First-principles data

- cubic perovskite TlMnF3: DFT-PBEsol density 7.052 g/cm³, mean distance to the nearest neighbour 2.278 Å, lattice constant a 4.207 Å, mean distance from the Tl site to its 12 nearest neighbours 2.975 Å; vs lab value: density 6.79 g/cm³ (cubic perovskite), a = 4.25 Å (perovskite)
- ordered PbSe0.875Te0.125 [C2/m], +1% equibiaxial strain in (100): DFT (r2SCAN) energy relative to the unstrained cell 1.286 meV/atom, mean in-plane stress, positive in tension 0.703 GPa
- RuNiCuAl [P4mm], -2% uniaxial deformation along [001]: DFT-PBEsol (remark: doubtful) mean transverse strain 0.808 %
- CuPt-ordered InP0.5As0.5, under uniaxial strain of +1% in the [0001] direction, other dimensions fixed: GFN1-xTB (tight binding) energy relative to the unstrained cell 0.808 meV/atom, uniaxial stress, positive in tension 0.944 GPa
- Cr2SbTe [P-6m2], -1.2% biaxial strain in the (0001) plane: DFT (r2SCAN) magnetic moment 1.8 μB per atom
- Ru3Ir [P-6m2]: MACE-MPA-0 (machine-learned potential) formation energy 0.0 eV per atom
- NiS [Fm-3m]: DFT-PBE volume 13 Å³ per atom; vs lab value: NiS (R3m): volume 14.02 Å³/atom (diffraction)
- Nb6BiSb [Pm-3], -1.5% equibiaxial strain in (001): DFT-PBEsol density 10.30 g/cm³, mean distance to the nearest neighbour 2.667 Å, shortest distance from Bi to its first shell of neighbours 2.909 Å, longest distance from Bi to its first shell of neighbours 2.962 Å, strain normal to the (001) plane 1.021 %
- beta-Pd3Mg [Pm-3m]: DFT-PBEsol volume 15 Å³ per atom
- Zr4CdSnC2 [P-6m2]: DFT (LDA) density of states within about 0.2 eV of the Fermi level 0.488 states/eV per atom
- ordered AuCl0.5Br0.5 [I41md], -2.4% equibiaxial strain in (001): DFT-PBE energy relative to the unstrained cell 1.952 meV/atom, mean in-plane stress, positive in tension -0.392 GPa
- ordered AlP0.25As0.75 [Pc]: MACE-MPA-0 (machine-learned potential) (remark: without LO-TO splitting) highest zone-center phonon 388 cm⁻¹
- PbZrO3 [Amm2], -1.6% equibiaxial strain in (010): DFT (r2SCAN) lattice constant a 4.071 Å, lattice constant b 5.969 Å, lattice constant c 5.926 Å, density 7.989 g/cm³, mean distance to the nearest neighbour 2.093 Å, shortest distance from Zr to its first shell of neighbours 2.020 Å; vs lab value: PbZrO3 (Amm2): a = 4.134, b = 5.89, c = 5.897 Å (diffraction, on the paper's own axes); unstrained PbZrO3 (Pbam): density 8.3 g/cm³
- LiZnPSe4 [I-4]: DFT-PBEsol elastic constant C13 22.60 GPa, elastic constant C33 34.65 GPa, elastic constant C44 16.56 GPa, Poisson's ratio (Hill average) 0.309, longitudinal speed of sound in a polycrystal 3.174 km/s, transverse speed of sound in a polycrystal 1.670 km/s
- V2As2P [C2/m]: DFT-PBE lattice constant a 12.89 Å, lattice constant b 3.138 Å, lattice constant c 9.596 Å, β of the conventional cell 125.0 °
- β-WSi2, -2% equibiaxial strain in (11-20): DFT (r2SCAN) (remark: without LO-TO splitting) highest zone-center phonon 453 cm⁻¹; vs lab value: WSi2 (I4/mmm): highest zone-centre phonon 450 cm⁻¹ (film, Raman scattering)
- Bi2ScAlO6 [P4/mmm]: DFT-PBE (remark: doubtful) hole mass (harmonic mean over directions) 1.390 m_e
- ordered Ge0.75Si0.25 [P3m1], +2.4% uniaxial deformation along [1-100]: DFT (r2SCAN) (remark: doubtful: the gap is so narrow that the bands may be crossed or inverted) calculated smallest direct gap 0.018 eV
- trigonal Te [P3121], -2.4% equibiaxial strain in (0001): PBE+D3 (remark: without LO-TO splitting) highest zone-center phonon 126 cm⁻¹; vs lab value: unstrained Te (crystalline tellurium, P3121): highest zone-centre phonon 142 cm⁻¹ (Raman scattering)
- lonsdaleite (C) [P63/mmc], -0.8% biaxial strain in the (0001) plane: DFT-PBE volume 6 Å³ per atom; vs lab value: unstrained C (P63/mmc): volume 5.66 Å³/atom (diffraction)
- CaCoP [I41md]: DFT-PBE lattice constant a 4.002 Å, lattice constant c 39.14 Å
- Y2Sc2InN5 [R3m]: PET-OMAD-S (machine-learned potential) shear modulus (Hill average) 111.5 GPa, Young's modulus (Hill average) 276.8 GPa, elastic constant C11 340.9 GPa, elastic constant C12 104.1 GPa, elastic constant C13 92.65 GPa, elastic constant C33 342.7 GPa
- Hf2N [P42/mnm], +3.6% equibiaxial strain in (001): AM05 density of states within about 0.2 eV of the Fermi level 0.434 states/eV per atom
- SrLaAlO4 [I4mm]: DFT-PBEsol (remark: without LO-TO splitting) highest zone-center phonon 668 cm⁻¹